First-principles data

* hexagonal HfZr2(11-22) surface [P6/mmm]: r2SCAN WF 3.70 eV
* orthorhombic SrCaSn [Pnma]: r2SCAN+rVV10 magnetic moment per atom 0.00 Bohr magnetons per atom
* tetragonal CrNb7Si8O32 [I-42m]: r2SCAN bulk modulus B_0 224 GPa
* cubic FeCo4Al3 [Im-3m]: r2SCAN rms Fermi velocity 3.33 10⁵ m/s, plasma energy along the a direction 3.15 eV, unscreened plasma frequency along b 3.15 eV, ω_p (E ∥ c) 3.15 eV
* Tl [Im-3m], no spin: r2SCAN+rVV10 average volume per atom 29.0 Å^3/atom [experiment: Tl (Im-3m): volume = 29.25 Å³/atom (diffraction)]
* monoclinic Sr2SiTe2Se2(11-2) surface [P21/m]: r2SCAN γ_surf 0.32 J/m^2
* monoclinic Sr2ScSbO6 [P21/c]: HSE06 B (HSE06) 159 GPa, shear modulus (HSE06) 91 GPa, modulus of elasticity (HSE06) 229 GPa
* rhombohedral MgVO2 [R-3m]: r2SCAN+U E_form -2.59 eV/atom
* orthorhombic ZrPd [Cmcm]: r2SCAN elastic shear modulus 37 GPa, Young's modulus E 103 GPa
* Zr4NbNi4P4 [I4/m]: r2SCAN (remark: −1.73 eV on another face) adsorption energy E_ads of O at the r2SCAN level -3.22 eV
* monoclinic Tl3AgTe2 [P21/c]: r2SCAN+rVV10 bulk modulus B_0 30 GPa
* cubic cesium aluminate (CsAlO2) [Fd-3m]: r2SCAN+rVV10 CB to CB+1 separation ΔE at the CBM k-point 1.17 eV, closest approach in energy of the top valence band to the next lower band around the VBM 0.00 eV, smallest principal effective mass of holes 1.95 m0, effective hole mass m_h* along the direction of largest mass 1.95 m0, magnitude of the exchange splitting of the valence band edge 0.00 eV, energy separation to the next band at the valence band maximum 0.79 eV
* monoclinic RbAg3Te2 [C2/m]: r2SCAN+rVV10 density ρ 6.55 g/cm3, energy relative to competing phases -19 meV/atom, atomisation energy per atom 3.01 eV/atom
* hexagonal FeGa2Al6 [P-62m]: r2SCAN mean E_vac for a set of vacancies 0.71 eV
* monoclinic Mn4Co5Ga(510) surface [C2/m]: RPBE E_ads(H) from RPBE -0.69 eV
* tetragonal BaCuSeF(111) surface [P4/nmm]: r2SCAN+rVV10 γ_surf 0.67 J/m^2
* monoclinic CaAu11Al [C2/m]: r2SCAN density ρ 15.22 g/cm3, energy relative to competing phases 15 meV/atom, atomisation energy per atom 3.61 eV/atom, total DOS at the Fermi energy 0.27 per eV per atom
* SrNiP [P-6m2]: r2SCAN elastic shear modulus 46 GPa, Young's modulus E 117 GPa
* Rb3GdBr6 [C2]: r2SCAN E_form -2.05 eV/atom
* orthorhombic Zr18B36C [Cmmm], without spin polarization: r2SCAN E_form -0.97 eV/atom
* triclinic Hf14ZrTcO32 [P1]: r2SCAN average volume per atom 11.5 Å^3/atom
* Zn3MoN4 [Pmm2]: HSE06 magnetic moment per atom 0.00 Bohr magnetons per atom
* triclinic Li4Ni3Ti5O16 [P1]: r2SCAN+U+rVV10 calculated band gap E_g 0.72 eV
* tetragonal lead(IV) sulfide (PbS2) [I4/mcm]: r2SCAN+rVV10 E_form -0.42 eV/atom